Calculations on ZrMo2O8 in P-3m1 with HSE06 hybrid DFT yield a computed least direct gap of 4.69 eV and a computed band gap with spin-orbit coupling of 4.58 eV. Calculations on C8H5LiO4 in P21/c with HSE06 hybrid DFT yield a computed least direct gap of 4.34 eV and a computed band gap with spin-orbit coupling of 4.23 eV. With HSE06 hybrid DFT, we obtain for C28H22N8O6 in P-1 a computed least direct gap of 4.01 eV and a computed band gap with spin-orbit coupling of 3.98 eV. With HSE06 hybrid DFT, we obtain for Ba5BiAs2 in I4/mcm a computed least direct gap of 0.31 eV. With HSE06 hybrid DFT, we obtain for Ag3PuCl2F6 in P-1 a computed least direct gap of 0.10 eV. Calculations on ScOCl in Pmmn with HSE06 hybrid DFT yield a computed least direct gap of 6.00 eV and a computed band gap with spin-orbit coupling of 5.99 eV. Calculations on C10H12MnO4P in P-1 with HSE06 hybrid DFT yield a computed least direct gap of 4.43 eV and a computed band gap with spin-orbit coupling of 4.41 eV. With r²SCAN+rVV10, we obtain for K3YAs2S8 in C2/c a computed least direct gap of 2.13 eV. Calculations on Ta2O5 in Pbam with HSE06 hybrid DFT yield a computed least direct gap of 4.59 eV, a computed band gap with spin-orbit coupling of 4.56 eV and a computed least direct gap with spin-orbit coupling of 4.56 eV. In the lab, Ta2O5 (Amm2) shows a band gap of 4.0 eV (powder, diffuse reflectance). In the lab, Ta2O5 (phase not stated) shows a band gap of 3.9 eV. Calculations on Ca6MnN5 in P63/mcm with HSE06 hybrid DFT yield a computed least direct gap of 2.38 eV. With r²SCAN+rVV10, we obtain for Rb3FeSe4 in C2 a computed least direct gap of 1.02 eV. Calculations on ReCO4N3H6 in P-1 with HSE06 hybrid DFT yield a computed least direct gap of 5.05 eV, a computed band gap with spin-orbit coupling of 5.01 eV and a computed least direct gap with spin-orbit coupling of 5.03 eV. Calculations on Rb2MgPa2Se6 in C2/m with r²SCAN+rVV10 yield a computed least direct gap of 0.66 eV and a computed band gap with spin-orbit coupling of 0.51 eV. With GW (G0W0@r²SCAN), we obtain for BaMg2Sb2 in P-3m1 a computed least direct gap of 2.51 eV, a quasiparticle weight at valence top of 0.77, a quasiparticle weight at conduction bottom of 0.78, a computed band gap with spin-orbit coupling of 1.52 eV and a computed least direct gap with spin-orbit coupling of 2.32 eV. With r2SCAN meta-GGA, we obtain for CsKHgO2 in I4mm a computed least direct gap of 2.58 eV and a computed band gap with spin-orbit coupling of 2.44 eV. With r²SCAN+rVV10, we obtain for PrPoCl in P4/nmm (remark: 4f levels left out) a computed least direct gap of 0.53 eV. With HSE06 hybrid DFT, we obtain for Ba4HfS6 in R-3c a computed least direct gap of 3.09 eV, a computed band gap with spin-orbit coupling of 2.94 eV and a computed least direct gap with spin-orbit coupling of 3.08 eV. With HSE06 hybrid DFT, we obtain for BeTe in R-3m a computed least direct gap of 3.47 eV, a computed band gap with spin-orbit coupling of 2.21 eV and a computed least direct gap with spin-orbit coupling of 3.14 eV. Measurements on BeTe (F-43m) find a smallest direct gap of 4.2 eV and a band gap of 2.8 eV (indirect). Calculations on Ca2MnCl6 in Pnnm with HSE06 hybrid DFT yield a computed least direct gap of 5.92 eV. With HSE06 hybrid DFT, we obtain for Cs3BaMg2Br9 in P-3m1 a computed least direct gap of 4.97 eV, a computed band gap with spin-orbit coupling of 4.78 eV and a computed least direct gap with spin-orbit coupling of 4.89 eV. With r2SCAN meta-GGA, we obtain for MgScON in P4/mmm a computed least direct gap of 1.27 eV. Calculations on C12H8INO2 in Fdd2 with HSE06 hybrid DFT yield a computed least direct gap of 2.69 eV, a computed band gap with spin-orbit coupling of 2.50 eV and a computed least direct gap with spin-orbit coupling of 2.65 eV. With r²SCAN+U, we obtain for La2FeSnO6 in R-3 a computed least direct gap of 2.63 eV and a computed band gap with spin-orbit coupling of 2.53 eV. Calculations on PaCu4Ag in F-43m with HSE06 hybrid DFT yield a computed least direct gap of 0.80 eV, a computed band gap with spin-orbit coupling of 0.48 eV and a computed least direct gap with spin-orbit coupling of 0.56 eV.